DFT results

hexagonal RbAlPH (space group P6$_3$mc, hexagonal), substitutional Si on the P site, substituted fraction x = 1/18 | HSE | computed largest energy gap near the Fermi level 1.545 eV | computed occupied-unoccupied gap 1.545 eV | cell spin magnetic moment 1 μ_B | largest local magnetic moment (spin contribution) 0.331 μ_B
cubic SrGd$_2$O$_4$ (space group Fd$\bar{3}$m, cubic), neutral Gd-site vacancy, periodic cell with 28 atoms | r²SCAN | computed largest energy gap near the Fermi level 3.455 eV | computed occupied-unoccupied gap 0.000 eV
monoclinic Al$_3$PAs$_2$ (space group C2, monoclinic), neutral P-site vacancy, periodic cell with 48 atoms | LC-ωPBE (remark: doubtful) | computed largest energy gap near the Fermi level 4.931 eV
monoclinic Mg$_4$TiSiO$_8$ (space group C2/m, monoclinic) | HSE | computed largest energy gap near the Fermi level 4.505 eV | computed occupied-unoccupied gap 4.505 eV
Na2NiO2 (space group Cmc21) | HSE | computed largest energy gap near the Fermi level 3.820 eV | computed occupied-unoccupied gap 3.820 eV
tetragonal BeZnS$_2$ (space group P$\bar{4}$m2, tetragonal), substitutional P on the S site, substituted fraction x = 1/16 | GW (G0W0 from HSE06) | computed largest energy gap near the Fermi level 2.282 eV | computed occupied-unoccupied gap 1.380 eV
monoclinic Ba$_2$ThCu$_2$Se$_5$ (space group C2/m, monoclinic), neutral Cu-on-Se antisite defect (site 1 of 3), periodic cell with 30 atoms | r²SCAN | computed largest energy gap near the Fermi level 1.123 eV | computed occupied-unoccupied gap 0.000 eV
CuMn2InSe4 (space group I-42m), neutral Mn-on-Se antisite, 32-atom cell | PBE0 | computed largest energy gap near the Fermi level 0.905 eV | computed occupied-unoccupied gap 0.905 eV | cell spin magnetic moment 5 μ_B | largest local magnetic moment (spin contribution) 4.455 μ_B
orthorhombic Cs$_2$MgPb (space group Cmcm, orthorhombic) | HSE | computed largest energy gap near the Fermi level 0.352 eV | computed occupied-unoccupied gap 0.352 eV
monoclinic RaBiO$_2$I (space group C2/c, monoclinic), substitutional N on the O site, substituted fraction x = 1/12 | GGA-PBEsol (remark: doubtful) | computed largest energy gap near the Fermi level 2.201 eV
orthorhombic Pb$_5$CdSe$_3$Te$_3$ (space group Pmm2, orthorhombic), neutral Pb-site vacancy (site 5 of 5), periodic cell with 24 atoms | HSE | computed largest energy gap near the Fermi level 0.884 eV | computed occupied-unoccupied gap 0.000 eV
theta-aluminium oxide, substitutional H on the O site (site 1 of 3), with 8.33% hydrogen | MS1 | computed largest energy gap near the Fermi level 3.925 eV | computed occupied-unoccupied gap 1.234 eV; vs observed: undoped Al2O3 (θ, C2/m): band gap 7.4 eV
chalcopyrite copper aluminum sulfide (space group I$\bar{4}$2d, tetragonal), substitutional Sn on the Cu site, substituted fraction x = 1/10 | HSE | computed largest energy gap near the Fermi level 1.610 eV | computed occupied-unoccupied gap 0.304 eV | cell spin magnetic moment 1 μ_B | largest local magnetic moment (spin contribution) 0.245 μ_B; vs observed: undoped CuAlS2 (chalcopyrite, I-42d): band gap 3.5 eV (direct)
rock-salt CdS (space group Fm-3m), Sb substituting for Cd, 6.25% Sb | r²SCAN | computed largest energy gap near the Fermi level 0.258 eV | computed occupied-unoccupied gap 0.000 eV; vs observed: undoped CdS (P63mc): band gap 2.4 eV (bulk)
Hf3Ni4As4 (space group Fmm2) | HSE | computed largest energy gap near the Fermi level 0.760 eV | computed occupied-unoccupied gap 0.760 eV
powellite (calcium molybdenum oxide), substitutional Ba on the Ca site, substituted fraction x = 1/8 | SCAN+rVV10 | computed largest energy gap near the Fermi level 3.827 eV | computed occupied-unoccupied gap 3.827 eV; vs observed: undoped CaMoO4 (I41/a): band gap 3.87 eV (powder, optical band gap)
tetragonal MgInGaTe$_4$ (space group I$\bar{4}$, tetragonal), neutral Ga-on-In antisite defect, periodic cell with 35 atoms | r²SCAN | computed largest energy gap near the Fermi level 1.818 eV | computed occupied-unoccupied gap 1.818 eV
monoclinic CdSnZn$_2$O$_4$ (space group Pm, monoclinic), neutral Zn-on-Sn antisite defect, periodic cell with 32 atoms | vdW-DF-cx (remark: doubtful: a label or description may not fit the structure that was computed) | computed largest energy gap near the Fermi level 1.436 eV | computed occupied-unoccupied gap 1.436 eV
orthorhombic perovskite barium titanium oxide | HSE | computed largest energy gap near the Fermi level 3.636 eV | computed occupied-unoccupied gap 3.636 eV; vs observed: BaTiO3 (P4mm): band gap 3.2 eV (undoped)
sinoite (disilicon dinitride oxide), substitutional Cu on the Si site, substituted fraction x = 1/16 | DFT-LDA | computed largest energy gap near the Fermi level 4.163 eV | computed occupied-unoccupied gap 0.237 eV
orthorhombic Rb$_2$PdF$_2$Cl$_2$ (space group Cmmm, orthorhombic), neutral interstitial Cl, periodic cell with 28 atoms | HISS (remark: doubtful) | computed largest energy gap near the Fermi level 1.842 eV
monoclinic Al$_7$P$_2$As$_5$ (space group Cm, monoclinic), neutral As-site vacancy (site 3 of 5), periodic cell with 42 atoms | HSE | computed largest energy gap near the Fermi level 0.707 eV | computed occupied-unoccupied gap 0.588 eV | cell spin magnetic moment 1 μ_B | largest local magnetic moment (spin contribution) 0.069 μ_B
tetragonal MgAl$_2$Se$_4$ (space group P$\bar{4}$2m, tetragonal), substitutional Ga on the Al site, substituted fraction x = 1/8 | HSE | computed largest energy gap near the Fermi level 2.883 eV | computed occupied-unoccupied gap 2.883 eV
tetragonal CuAl$_2$AsSe$_2$ (space group I$\bar{4}$m2, tetragonal) | HSE | computed largest energy gap near the Fermi level 1.835 eV | computed occupied-unoccupied gap 1.835 eV
GaP (gallium(III) phosphide), substitutional Pd on the Ga site, substituted fraction x = 1/27 | rSCAN (remark: doubtful: the moment doesn't fit the electron count, so bands are partly filled on this k-mesh) | computed largest energy gap near the Fermi level 1.059 eV | computed occupied-unoccupied gap 0.000 eV; vs observed: undoped GaP (F-43m): band gap 2.2 eV (surface-barrier photoresponse)
pyrite-type palladium dinitride, substitutional Pt on the Pd site, substituted fraction x = 1/16 | PBE0+SOC (remark: doubtful: the cell isn't fully relaxed) | computed largest energy gap near the Fermi level 1.182 eV | computed occupied-unoccupied gap 1.182 eV
monoclinic CsRbTl$_2$I$_4$ (space group P2/m, monoclinic) | BEEF-vdW | computed largest energy gap near the Fermi level 3.119 eV | computed occupied-unoccupied gap 3.119 eV
monoclinic HfSnPt$_2$Se$_8$ (space group P2/m, monoclinic), substitutional Cr on the Pt site (site 2 of 2), substituted fraction x = 1/4 | DD-RSH-CAM (remark: doubtful: the moment doesn't fit the electron count, so bands are partly filled on this k-mesh) | computed largest energy gap near the Fermi level 0.436 eV | computed occupied-unoccupied gap 0.000 eV | cell spin magnetic moment 2.75 μ_B | largest local magnetic moment (spin contribution) 3.188 μ_B
HfPtS3Se, sheet | HSEsol | computed largest energy gap near the Fermi level 1.599 eV | computed occupied-unoccupied gap 1.599 eV
CaF2 (space group Pnma), Sr substituting for Ca, 1 in 8 | GGA-PBEsol | computed largest energy gap near the Fermi level 7.567 eV | computed occupied-unoccupied gap 7.567 eV; vs observed: undoped CaF2 (fluorite, Fm-3m): band gap 12.0 eV
trigonal Zn$_2$STe (space group P3m1, trigonal), neutral Te-site vacancy (site 3 of 4), periodic cell with 48 atoms | PBE0-1/3 | computed largest energy gap near the Fermi level 2.362 eV | computed occupied-unoccupied gap 2.362 eV; vs observed: undoped ZnS0.5Te0.5 (alloy): band gap 2.36 eV
SrZn2P2 (space group I4/mmm) | r²SCAN+SOC | computed largest energy gap near the Fermi level 0.520 eV | computed occupied-unoccupied gap 0.520 eV; vs observed: SrZn2P2 (P-3m1): optical gap 1.7 eV (an indirect gap, at an unstated temperature, from a diffuse-reflectance Tauc plot, on a powder)